When ZrSi3C4 (P-4m2, tetragonal) is calculated with PBEsol (remark: doubtful), the static ε_r is 15.6.
When Mg2HgZn3S6 (P3m1) is calculated with PET-OMat-S (machine-learned potential), the single-crystal elastic constant C44 is 20.38 GPa, the ν_VRH is 0.323, the aggregate compressional wave velocity V_P is 4.774 km/s, the polycrystalline transverse sound velocity is 2.441 km/s and the Debye temperature from elastic constants is 289.6 K.
When PdMoV2 (P4/mmm, tetragonal) is calculated with PET-MAD-S 1.6 (machine-learned potential), the formation energy from the elements is -0.17 eV per atom.
We ran r2SCAN on Ir2CaBaGe6 (Amm2, orthorhombic) (under 9 GPa) and found that its cell length a is 6.191 angstrom, its b-axis lattice constant is 6.164 angstrom, its lattice parameter c is 9.874 angstrom, its density is 8.793 g/cm3, its average nearest-neighbour interatomic distance is 2.558 angstrom and its shortest Ca nearest-neighbour distance is 3.202 angstrom.
We ran M06-SX on ZnRuTi2 (P4/mmm, tetragonal) and found that its calculated VBM–CBM gap is 0.00 eV.
When Ca5SrGe2O2 (I4/mmm, tetragonal) is calculated with r2SCANh, the calculated VBM–CBM gap is 0.45 eV.
We ran HSE06 on Sr2AlBiO6 (I4/m) and found that its conduction-band effective mass is 0.35 m₀.
Experiment gives unstrained BP (zinc blende, F-43m) a highest zone-centre phonon of 794 cm⁻¹ (300 K, Raman scattering). We ran r2SCAN on wurtzite BP ([11-20] axis strained by +1.6%, remaining dimensions unchanged) (remark: without LO-TO splitting) and found that its maximum zone-center phonon frequency (no LO-TO splitting) is 808 cm⁻¹.
We ran PBEsol on In6Sc4MgCa (C2/m, monoclinic) and found that its DOS near E_F (about ±0.4 eV) is 0.703 states/eV per atom, its VRH shear modulus G is 31.12 GPa, its E_VRH is 79.82 GPa, its ω_max(Γ) of the simulation cell is 241.4 cm⁻¹, its enthalpy of mixing ΔH_mix from the Cmmm end members MgSc2In3 and CaSc2In3 is 14.13 meV atom⁻¹ and its ν_VRH is 0.282.
When AuSbO4 (C2/c, monoclinic) is calculated with DSH+SOC, the calculated VBM–CBM gap is 5.05 eV.
When RbLiWO4 (I-4) (-3.6% uniaxial strain along [001], other dimensions held) is calculated with PBEsol, the ΔE vs. the undeformed cell is 2.003 meV atom⁻¹ and the axial stress under uniaxial loading (tensile positive) is -1.037 GPa.
When VPbO2 (R-3m) (+1% uniaxial strain along [1-100]) is calculated with MS-B86bl, the calculated VBM–CBM gap is 0.00 eV.
When ZnS (F-43m) is measured, the band gap is 3.6 eV (β, 0 K). When zinc-blende ZnS is calculated with HISS, the calculated lowest direct band-gap energy E_dir is 3.930 eV.
When AlGa4P3As2 (Imm2, orthorhombic) is calculated with AM05, the formation energy from the elements is -0.40 eV per atom.
When Ca2Zr3O8 (C2/m) is calculated with rigid-ion Morse (force field), the bulk modulus B is 116 GPa.
When Al2GaInN4 (P-42m, tetragonal) is calculated with r2SCAN, the conduction-band effective mass is 0.22 m₀.
When Y2Mn2CoRuGe4 (C222) is calculated with PBEsol, the DOS near E_F (about ±0.2 eV) is 0.625 states/eV per atom, the spin polarization near the Fermi level is -8.20 %, the VRH shear modulus G is 64.91 GPa, the E_VRH is 167.4 GPa, the maximum atom-resolved spin moment is 2.589 μB and the ν_VRH is 0.289.
When BaSr2CaSe4 (P2/m) (-3% uniaxial strain along [100], other dimensions held) is calculated with mBEEF, the ΔE vs. the undeformed cell is 7.789 meV atom⁻¹ and the axial stress under uniaxial loading (tensile positive) is -2.549 GPa.
When CuSbS2 (Pnma) is measured, the optical gap is 1.4 eV (taken as an indirect edge, at an unstated temperature, by diffuse reflectance, on a powder). We ran RS-DDH on chalcostibite CuSbS2 ([010] axis strained uniaxially by -2.4%) and found that its calculated VBM–CBM gap is 1.54 eV.
We ran r2SCAN+D3(BJ) on SnCl3Br (Pmn21) and found that its V/N is 32.9 Å³ per atom.
We ran PET-MAD-S 1.6 (machine-learned potential) on ZnMg3O4 (P4/mmm, tetragonal) ([100] axis strained by -4.5%, remaining dimensions unchanged) and found that its ΔE vs. the undeformed cell is 22.18 meV atom⁻¹ and its axial stress under uniaxial loading (tensile positive) is -17.76 GPa.
When AuRbS2O8 (P-1, triclinic) is calculated with HSE06, the formation energy from the elements is -1.31 eV per atom.
When BiGa2SbO8 (Cmmm, orthorhombic) is calculated with HSE06, the calculated lowest direct band-gap energy E_dir is 1.632 eV.
When TaHfN (Pmn2_1, orthorhombic) is calculated with r2SCAN, the λ_e-ph is 0.185 and the electron mean free path at 300 K is 13.99 nm.
We ran MACE-MPA-0 (machine-learned potential) on MnFeB2 (Amm2) and found that its formation energy from the elements is -0.48 eV per atom.
We ran PET-MAD-S 1.6 (machine-learned potential) on NaLiS (P42/mmc) and found that its formation energy from the elements is -1.34 eV per atom.
We ran SevenNet-l3i5 (machine-learned potential) on Ta2CaO6 (P4/mmm, tetragonal) (remark: without LO-TO splitting) and found that its maximum zone-center phonon frequency (no LO-TO splitting) is 879 cm⁻¹.
In experiments on Al0.40In0.60N (alloy, P63mc), the optical gap is 2.3 eV (film, 298 K, apparent gap, high residual carrier concentration, optical transmittance). When Al2In3N5 (R3m, rhombohedral) is calculated with r2SCAN+D3(BJ)-ATM, the calculated lowest direct band-gap energy E_dir is 0.620 eV.
We ran PET-OMat-S (machine-learned potential) on W2MoNi (P4/mmm) and found that its V/N is 14.7 Å³ per atom.
We ran MACE-MPA-0 (machine-learned potential) on Bi2Ca3Sr2O2 (P-4m2, tetragonal) and found that its bulk modulus B is 44 GPa.
When AuNb2C (P6_3/mmc, hexagonal) is calculated with r2SCAN, the minimum optical phonon frequency ω_min at the Γ point (imaginary modes negative) is 57.32 cm⁻¹.
When Zn3Au (P6_3/mmc, hexagonal) is calculated with r2SCAN, the phonon-limited basal-plane resistivity at 300 K is 6.227 μΩ-cm, the phonon resistivity ρ_ph parallel to c at T = 300 K is 5.953 μΩ-cm, the λ_e-ph is 0.381 and the electron mean free path at 300 K is 15.82 nm.